First-principles data

When Ta2N (P-31m) is measured, the formation enthalpy is -270.7 kJ/mol, or -0.9352 eV/atom (298.15 K, combustion bomb calorimetry). At the r2SCAN level, hexagonal ditantalum nitride [P-31m, No. 162] (treated as non-magnetic) shows a formation energy of -1.0 eV per atom. According to r2SCAN, MnSc3O6 [R-3, No. 148] (remark: the magnetic order is undecided) has a maximum magnetic moment on an individual atom of 4.14 μB, a magnetisation μ0M of 0.40 T and a magnetic energy difference ΔE = E_other − EFM (lowest-energy other order) of 2 meV per magnetic atom. According to r2SCAN, Zn7Au(O2)8 [P-1, No. 2] has a formation energy of -0.7 eV per atom. According to the study of a defect in HSE06 (with r²SCAN's lattice and size correction), Te on N's site in beta-Si3N4 [P63/m] has a donor ionisation energy EC − ED calculated with HSE06 of 1.83 eV, a HSE06 defect acceptor level above the VBM of 3.94 eV and a HSE06 ionization energy of the deepest defect level, measured from the nearer band edge of 1.83 eV. According to HSE06+MBD-FI (on r²SCAN+rVV10's structures, with its gain from restacking), RhGeTe4 [C2/m, No. 12] (scheme: MBD-FI, parts: layers) has a HSE06 exfoliation energy per unit area with many-body dispersion (MBD-FI) of 30.33 meV Å⁻². Experimentally, SrHfO3 (Pnma) has a density of 7.6 g/cm³ (orthorhombic perovskite). Experimentally, SrHfO3 (Pnma) has a band gap of 6.1 eV (film, spectroscopic ellipsometry). At the HSE06 level, SrHfO3 [Pnma] shows a calculated direct gap Eg^dir of 5.86 eV, a ρ of 7.64 g/cm^3 and an energy above the lowest-energy combination of other phases of -46 meV per atom. At the r2SCAN level, Pt32F [P-43m, No. 215] (treated as non-magnetic) shows a formation energy of 0.1 eV per atom. At the r2SCAN level, a Li8TaNb7O24(10-11) slab [R3, No. 146] (a different cut) shows a surface energy of 0.9 J/m². According to r2SCAN, the (101) surface of LaPdGa [Pnma] has a C adsorption energy (r2SCAN) of 2.297 eV, a r2SCAN Ead(CH3) of 0.28 eV and a difference in adsorption energy (C minus CH3) at the r2SCAN level of 2.02 eV. According to r²SCAN+rVV10, Sc2Se2S [Fddd, No. 70] has a net magnetization of 0.0 μB per atom. In experiments on YSi2 (phase not stated), the work function is 3 eV. At the r2SCAN level, an yttrium disilicide(0 2 1) slab [Cmcm, No. 63] shows a work function Φ of 3.9 eV. According to r2SCAN, a Cu3Ga(1 1 1) slab [Pm-3m, No. 221] has a surface energy of 1.2 J/m². At the HSE06 level, HgZn3S4 [P-43m] shows a calculated direct gap Eg^dir of 2.44 eV and a calculated Eg (with SOC) of 2.41 eV. According to r2SCAN, Sn7RuW8O32 [C2, No. 5] has a ρ of 7.37 g/cm^3, an energy above the lowest-energy combination of other phases of 89 meV per atom and a cohesive energy (E_coh) of 5.78 eV per atom. At the r2SCAN level, ScB3O6 [Ibam] shows a formation energy of -2.9 eV per atom. According to r2SCAN, HfTaCO [Pnma] (no spin) has a mean atomic volume of 12 Å³ per atom. According to r²SCAN+rVV10, Ca3SnSe4 [Pmmm] has a K0 of 54 GPa. According to r²SCAN+rVV10, a Nb3Te2(0 0 1) slab [I4/mmm, No. 139] has a work function Φ of 3.9 eV. At the r²SCAN+rVV10 level, SiSeS [P2_1/c, No. 14] shows a mean atomic volume of 25 Å³ per atom. At the r²SCAN+rVV10 level, TaCu [P4/nmm, No. 129] shows a net magnetization of 0.0 μB per atom. At the r2SCAN level, V2ReOs [Fm-3m, No. 225] shows a K0 of 301 GPa. At the r²SCAN with the RPA's correction level, a neutral Ni vacancy in CoNi2 [Immm] shows a nickel vacancy energy E_vac with the random-phase approximation (RPA) correction of 1.73 eV. At the r²SCAN+U level, double perovskite La2MgMnO6 shows a surface energy weighted by Wulff facet area fractions of 1.42 J/m², a Wulff area ratio A_{hkl}/A_total for the dominant form of 34 %, a flatness of the Wulff polyhedron of 1.04, an equilibrium crystal shape (ECS) elongation of 1.02, a sphericity Ψ of the equilibrium particle shape of 0.924 and a ΔEf (5 nm particle) of -3.069 eV per atom. According to HSE06, PrBi7Ti6O24 [P1, No. 1] (remark: 4f levels left out) has a calculated bandgap energy of 3.8 eV. At the HSE06 level, Lu3SbO7 [Cmcm] shows a calculated direct gap Eg^dir of 4.87 eV and a calculated Eg (with SOC) of 4.57 eV. At the r2SCAN level, LaNiRuB2 [I-4m2, No. 119] shows a net magnetization of 0.0 μB per atom. At the r2SCAN level, AlTa2O6 [Cmmm] shows a ρ of 8.35 g/cm^3, an energy above the lowest-energy combination of other phases of 41 meV per atom and a cohesive energy (E_coh) of 7.12 eV per atom. According to r²SCAN+rVV10, Mg4O3(OH)2 [P-3m1, No. 164] has a ρ of 3.18 g/cm^3, an energy above the lowest-energy combination of other phases of 13 meV per atom and a cohesive energy (E_coh) of 4.88 eV per atom. At the r²SCAN+rVV10 level, InSnF3 [Cm, No. 8] shows a formation energy of -2.2 eV per atom. At the r2SCAN level, ferroelectric lithium tantalate shows a static dielectric constant for point-charge screening of 37.3. At the r2SCAN level, hexagonal ErGaO3 shows a K0 of 184 GPa. When Y3Al5O12 (Ia-3d) is measured, the bulk modulus is 185 GPa (single crystal, 295 K, from measured single-crystal elastic constants). According to PBEsol, YAG (YAG) has a K0 of 180 GPa.